compound  symmetry  case  theory  remark  result  observed
CdZnCl4  C2/m, no. 12  +1.5% shear, axes [010] and [001]  HSE06@PBE  -  calculated band-gap energy 4.98 eV  -
GaAlNAs  Pmm2, no. 25  +1.8% shear, axes [001] and [100]  DFT-LDA  -  average DOS within approximately ±0.2 eV of the Fermi level 0.147 states/eV per atom; total energy per atom referenced to zero strain 1.219 meV atom⁻¹; shear component of the stress tensor 1.384 GPa  -
alpha-GeTe  -  (0001) plane strained biaxially by +2.25%  GGA-PBE  -  a 4.321 Å; c lattice constant 10.69 Å; ρ_calc 5.768 g/cm³; ⟨dNN⟩ 2.885 Å; shortest Te–X distance (X in the first shell) 2.885 Å; largest Te–ligand distance in the first coordination shell 2.885 Å  unstrained GeTe (R3m): density 6.14 g/cm³; unstrained GeTe (rhombohedral, R3m): a = 4.156, c = 10.663 Å
HoFe2Sn2  I4/mmm, no. 139  -  PBEsol+U  -  average DOS within approximately ±0.2 eV of the Fermi level 0.702 states/eV per atom; degree of spin polarisation around EF -28.45 %; highest spin moment of any atom 4.087 μB  -
RhCoAs  Pnma, no. 62  [010] axis strained uniaxially by +2.4%  GGA-PBE  -  mean atomic volume 13.3 Å³/atom  unstrained RhCoAs (Pnma): volume 12.99 Å³/atom (diffraction)
Sr2ZrTiO6  P4/mmm, no. 123  -  GGA-PBEsol  -  calculated minimum direct energy gap 2.093 eV  -
wurtzite CdS  P63mc  +3% biaxial strain in the (0001) plane, other dimensions held  DFT-LDA  without LO-TO splitting  highest Γ-point phonon frequency 295 cm^-1  CdS (F-43m): highest zone-centre phonon 246 cm⁻¹ (film, 4.1 nm, 100 K, in situ resonant Raman)
Hf3VS8  P-3m1, no. 164  (0001) in-plane biaxial strain of +2%, no out-of-plane cell relaxation  LDA+U  -  highest spin moment of any atom 0.308 μB  -
Cd7S5Se2  R3m, no. 160  (0001) plane strained biaxially by -1.5%  MACE-MPA-0 (machine-learned potential)  -  total energy per atom referenced to zero strain 3.132 meV atom⁻¹; average in-plane stress (σxx + σyy)/2 (tensile > 0) -1.243 GPa  -
CuSn5O6  -  sheet  GGA-PBEsol  doubtful  work function φ 4.81 eV  -
InF3  P-3m1, no. 164  at 12 GPa  HSE06@PBE  -  calculated minimum direct energy gap 6.598 eV  InF3 (R-3c) at ambient pressure: band gap 8.2 eV
CuAu-ordered GaAlN2  -  -  MACE-MPA-0+D3(BJ) (machine-learned potential)  -  lowest ω_opt(Γ) (< 0 if imaginary) 245.0 cm^-1  -
B1 PbS  -  [111] axis strained uniaxially by +1.2%  GGA-PBEsol  -  mean atomic volume 25.7 Å³/atom  unstrained PbS (Fm-3m): volume 25.86 Å³/atom (120 K, diffraction)
ScInN2  P3m1, no. 156  -  GGA-PBE  -  average ε∞ 6.827; mean long-wavelength refractive index 2.613  -
SnPtS4  P-3m1, no. 164  -  PET-OMAD-S+D3(BJ) (machine-learned potential)  doubtful: it relaxed to a cell whose proportions differ from the given one's by over 8%  bulk modulus B 61 GPa  -
In2PAs  P-4m2, no. 115  -  HSE06 hybrid DFT  -  calculated minimum direct energy gap 0.443 eV  -
Co  I4/mmm  -  GGA-PBEsol  doubtful: the cell is unstable against strain in DFT  C11 220.9 GPa; C12 274.9 GPa; C13 209.5 GPa; C33 296.9 GPa; C44 156.9 GPa  -
NbPt3S6Se2  P2/m, no. 10  -  PBE+D3(BJ)  -  mean atomic volume 18.8 Å³/atom  -
Nb  Im-3m, no. 229  -  revPBE  -  average DOS within approximately ±0.2 eV of the Fermi level 1.539 states/eV per atom; mean carrier speed at the Fermi energy 5.543 10⁵ m/s  -
cubic CdSe  F-43m, no. 216  (111) plane strained biaxially by +1.5%  GGA-PBEsol  without LO-TO splitting  highest Γ-point phonon frequency 164 cm^-1  unstrained CdSe (zincblende, F-43m): zone-centre TO phonon 169 cm⁻¹ (300 K)
Pd2GeSi  P21/m, no. 11  +1.5% shear, axes [001] and [100]  r2SCAN meta-GGA  -  average DOS within approximately ±0.2 eV of the Fermi level 0.277 states/eV per atom; total energy per atom referenced to zero strain 0.999 meV atom⁻¹; shear component of the stress tensor 1.391 GPa  -
InS  C2/m, no. 12  (001) in-plane biaxial strain of +1%, no out-of-plane cell relaxation  rev-vdW-DF2  -  calculated minimum direct energy gap 1.280 eV  unstrained InS (orthorhombic, Pnnm): smallest direct gap 2.58 eV (single crystal, 10 K, optical absorption)
BaGd  Pm-3m, no. 221  -  SevenNet-0 (machine-learned potential)  -  formation energy 0.24 eV per atom  -
hexagonal InN  -  (10-10) plane strained biaxially by -1%  GGA-PBE  -  mean atomic volume 15.9 Å³/atom  unstrained InN (P63mc): volume 15.39 Å³/atom (diffraction)